Simulation summary

In2AlP2As [P3m1, No. 156]
functional: PBEsol
Hill-averaged shear modulus GH: 33.24 GPa
VRH-averaged elastic modulus E: 85.74 GPa
C11: 118.6 GPa
C12: 45.37 GPa
C13: 38.43 GPa

ordered W0.375Mo0.625N [P-6m2, No. 187]
functional: PET-OMAD-S (machine-learned potential)
softest optical mode frequency at q = 0 (negative if unstable): 58.76 cm^-1

C16 Zr2Ni [I4/mcm], +3% biaxial strain in the (100) plane
functional: BLYP
average DOS within approximately ±0.2 eV of the Fermi level: 1.062 states/eV per atom

Co2Zn3O5 [P-1, No. 2]
functional: PBE+U
V/N: 10.1 Å³ per atom

clinopyroxene NaTiSi2O6, ε_[100] = -0.75%, uniaxial
functional: PBE
cell length a: 9.857 Å
unit-cell parameter b: 8.860 Å
unit cell dimension c: 5.309 Å
crystallographic density Dx: 3.323 g/cm3
nearest-neighbor distance averaged over all atoms: 1.745 Å
minimum distance from Ti to its nearest neighbors: 1.994 Å
experiment: NaTiSi2O6 (C2/c): a = 9.692, b = 8.874, c = 5.301 Å (single crystal, single-crystal X-ray diffraction, on the paper's own axes)

CdHgSSe [P3m1, No. 156], (0001) in-plane biaxial strain of -2%
functional: PBEsol
softest optical mode frequency at q = 0 (negative if unstable): 26.95 cm^-1

ZrSi3O8 [P3, No. 143], ε_[0001] = -0.8%, uniaxial
functional: r²SCAN
mean strain normal to the load axis: 0.188 %

La3Ni2 [R-3, No. 148]
functional: BLYP
V/N: 26.8 Å³ per atom

ilmenite-type MgGeO3 [R-3, No. 148]
functional: rigid-ion Morse (force field)
Hill-averaged shear modulus GH: 91.36 GPa
VRH-averaged elastic modulus E: 235.9 GPa
C11: 379.2 GPa
C12: 145.9 GPa
C13: 89.97 GPa
C33: 304.3 GPa

Sb2Se2Te, two-dimensional (2D) nanosheet
functional: PBEsol
E_vac − E_CBM: 4.68 eV

Mg3Zn3SSe5 [Cm, No. 8], (001) in-plane biaxial strain of +2.25%
functional: PET-OMAD-S (machine-learned potential)
V/N: 24.3 Å³ per atom

IrRuSi2 [Pmn2_1, No. 31]
functional: r²SCAN
remark: doubtful: it includes the strain energy of another functional's geometry
E_form: -0.69 eV atom⁻¹

In2GaAl3N3As3 [Cm, No. 8]
functional: LDA
average DOS within approximately ±0.4 eV of the Fermi level: 0.108 states/eV per atom

NaI [Fm-3m, No. 225], (111) in-plane biaxial strain of +1%
functional: TPSS
V/N: 34.8 Å³ per atom
experiment: unstrained NaI (Fm-3m): volume = 33.90 Å³/atom (diffraction)

VW2N3 [R32, No. 155], (0001) in-plane biaxial strain of +2.4%
functional: PET-OMat-S (machine-learned potential)
E_strain: 23.57 meV atom⁻¹
half-trace of the in-plane stress tensor (compression negative): 15.36 GPa

In2B2P3Sb [Amm2, No. 38]
functional: PET-OMat-S (machine-learned potential)
remark: doubtful: it relaxed to a cell whose proportions differ from the given one's by over 8%
Hill-averaged shear modulus GH: 16.34 GPa
VRH-averaged elastic modulus E: 45.64 GPa
ν_VRH: 0.397
longitudinal wave speed cL in a polycrystal: 4.425 km s⁻¹
polycrystalline shear wave velocity: 1.832 km s⁻¹
θD^el: 227.9 K

InGa5Sc2N8 [P-42m, No. 111]
functional: PBEsol
softest optical mode frequency at q = 0 (negative if unstable): 108.1 cm^-1

zinc-blende GaAs [F-43m, No. 216], ε_[111] = -3%, uniaxial
functional: revPBE
E_strain: 7.896 meV atom⁻¹
uniaxial tensile stress (negative in compression): -3.482 GPa

FeNiB2 [Amm2, No. 38]
functional: PET-OMat-S (machine-learned potential)
V/N: 8.0 Å³ per atom

Cr3Se4, two-dimensional (2D) nanosheet, uniaxial strain of -1% parallel to the shortest primitive vector
functional: LDA
work function Φ: 5.12 eV

cubic Laves phase HfZn2
functional: r²SCAN
V/N: 16.1 Å³ per atom
experiment: volume = 16.34 Å³/atom (diffraction)

MgZnSe2 [Pmc21]
functional: LDA
V/N: 24.0 Å³ per atom

Pt2Hg2O7 [Fd-3m, No. 227], ε_[001] = +2%, uniaxial
functional: PBE
E_strain: 2.524 meV atom⁻¹
uniaxial tensile stress (negative in compression): 3.364 GPa

Ga2O2Se [I4/mmm, No. 139]
functional: SevenNet-0 (machine-learned potential)
remark: without LO-TO splitting
highest Γ-point phonon frequency: 570 cm^-1